At the PBE level, tetragonal zircon bismuth vanadate [#141] (+1.2% uniaxial strain along [110]) shows an a-axis length of 7.409 angstrom, a c-axis lattice parameter of 6.474 angstrom, a mass density of 6.056 g/cm³, a ⟨dNN⟩ of 1.846 angstrom, a minimum first-shell distance around V of 1.730 angstrom and a maximum first-shell V–neighbour separation r_max of 1.730 angstrom. In experiments on unstrained BiVO4 (dreyerite, I41/amd), the density is 6.25 g/cm³ (X-ray). In experiments on unstrained BiVO4 (dreyerite, zircon type, I41/amd), a = 7.303, c = 6.458 Å. At the PBEsol level, Bi3Se2S [P-3m1] shows an a-axis length of 4.513 angstrom, a c-axis lattice parameter of 8.836 angstrom, a mass density of 8.703 g/cm³ and a ⟨dNN⟩ of 2.966 angstrom. According to PBEsol, TaNbP2 [Imm2] (+3% biaxial strain in the (001) plane) has an a-axis length of 3.406 angstrom, a b of 3.420 angstrom, a c-axis lattice parameter of 11.00 angstrom, a mass density of 8.706 g/cm³, a ⟨dNN⟩ of 2.529 angstrom and a minimum first-shell distance around P of 2.529 angstrom. According to PBEsol, Mg₃SeTe₂ [#156] (-0.5% biaxial strain in the (0001) plane) has an a-axis length of 4.409 angstrom, a c-axis lattice parameter of 10.93 angstrom, a mass density of 3.674 g/cm³, a ⟨dNN⟩ of 2.672 angstrom, a minimum first-shell distance around Mg of 2.569 angstrom and a maximum first-shell Mg–neighbour separation r_max of 2.784 angstrom. At the PBEsol level, KCuO [#139] shows an a-axis length of 9.213 angstrom, a c-axis lattice parameter of 5.473 angstrom, a mass density of 3.392 g/cm³ and a ⟨dNN⟩ of 2.108 angstrom. Measurements on KCuO (I4/mmm) find a = 9.35, c = 5.44 Å (diffraction). Measurements on KCuO (KAgO type, I-4m2) find a density of 3.27 g/cm³ (directly measured density). According to LDA, PtCu₃As₂ [#115] has an a-axis length of 3.822 angstrom, a c-axis lattice parameter of 5.841 angstrom, a mass density of 10.43 g/cm³ and a ⟨dNN⟩ of 2.434 angstrom. According to PBE, MnHgSe₂ [#8] (+2% uniaxial strain along [001]) has an a-axis length of 7.369 angstrom, a b of 4.267 angstrom, a c-axis lattice parameter of 7.529 angstrom, a mass density of 6.190 g/cm³, a ⟨dNN⟩ of 2.572 angstrom and a minimum first-shell distance around Mn of 2.530 angstrom. According to PBEsol, Pt₃Ag [#65] has an a-axis length of 5.562 angstrom, a b of 7.989 angstrom, a c-axis lattice parameter of 2.747 angstrom, a mass density of 18.86 g/cm³, a ⟨dNN⟩ of 2.747 angstrom and a minimum first-shell distance around Pt of 2.747 angstrom. According to PBE, InBAs₂ [#115] has an a-axis length of 3.784 angstrom, a c-axis lattice parameter of 5.831 angstrom, a mass density of 5.479 g/cm³, a ⟨dNN⟩ of 2.302 angstrom, a minimum first-shell distance around In of 2.606 angstrom and a maximum first-shell In–neighbour separation r_max of 2.606 angstrom. At the PBEsol level, Ga₄PSb₃ [#215] shows an a-axis length of 5.942 angstrom, a mass density of 5.345 g/cm³ and a ⟨dNN⟩ of 2.502 angstrom. At the PBE level, CrGa₄ [#12] (+2% biaxial strain in the (001) plane) shows an a-axis length of 9.250 angstrom, a b of 3.892 angstrom, a c-axis lattice parameter of 6.224 angstrom, a mass density of 6.647 g/cm³, a ⟨dNN⟩ of 2.729 angstrom and a minimum first-shell distance around Cr of 2.802 angstrom. At the r2SCAN level, Sc4InN5 [I4/m] shows an a-axis length of 7.187 angstrom, a c-axis lattice parameter of 4.536 angstrom, a mass density of 5.169 g/cm³, a ⟨dNN⟩ of 2.215 angstrom, a minimum first-shell distance around N of 2.202 angstrom and a maximum first-shell N–neighbour separation r_max of 2.344 angstrom.